Computed values

ZnH2C4O4 [#15], positive charge carriers (holes); HSE06 + spin-orbit coupling; Seebeck coefficient at 300 K and a carrier concentration of 1e+21 cm⁻³ 148 μV K⁻¹
rhombohedral perovskite LaAlO3, (V_Al–V_O) defect complex; HSE06 hybrid DFT (remark: a level of v_Al–v_O may be missing); metastable acceptor ionization energy (-/0) 0.83 eV; metastable (-/0) level's depth below the conduction band minimum 4.63 eV
tetragonal CsAuI3 perovskite [I4/mmm], on the r2SCAN+rVV10 structure; G0W0 and the Wannier-Mott model, for the lowest exciton, which may be dark or indirect (remark: with the binding by the Wannier–Mott model); theoretical optical gap 0.87 eV; vs observed: band gap = 1.06 eV (powder, optical absorption edge)
LaCo4 [#139]; r2SCAN + spin-orbit coupling; magnetocrystalline anisotropy constant 0.95 MJ/m³; magnetocrystalline anisotropy (MCA) 0.12 meV per magnetic atom; μ₀H_K 2.5 T; κ (magnetic hardness) 1.14; theoretical maximum energy product 185 kJ/m³
Ti4VZn5 [#47]; r2SCAN meta-GGA; worst-axis ρ0λ 21.3 ×10⁻¹⁶ Ω m²
C14H12Cl2N2O2Os [#15]; r2SCAN+rVV10; abs(CQ) for Os 760 MHz; highest NQR transition frequency for Os 380 MHz; main component Vzz of the EFG tensor at O 1.24 ×10²¹ V/m²; EFG asymmetry parameter η at the O site 1; abs(CQ) for O 0.765 MHz; highest NQR transition frequency for O 0.203 MHz
Rb2CaVF6 [#225]; r2SCAN + spin-orbit coupling; magnetocrystalline anisotropy constant -0.0098 MJ/m³; magnetocrystalline anisotropy (MCA) -0.0098 meV per magnetic atom
ordered Rb1.5K0.5MnCl4 [#164]; r2SCAN + spin-orbit coupling; orbital contribution to the Mn magnetic moment with spins oriented along the c axis 0.004 μ_B; Mn orbital moment for magnetization along the a axis 0.005 μ_B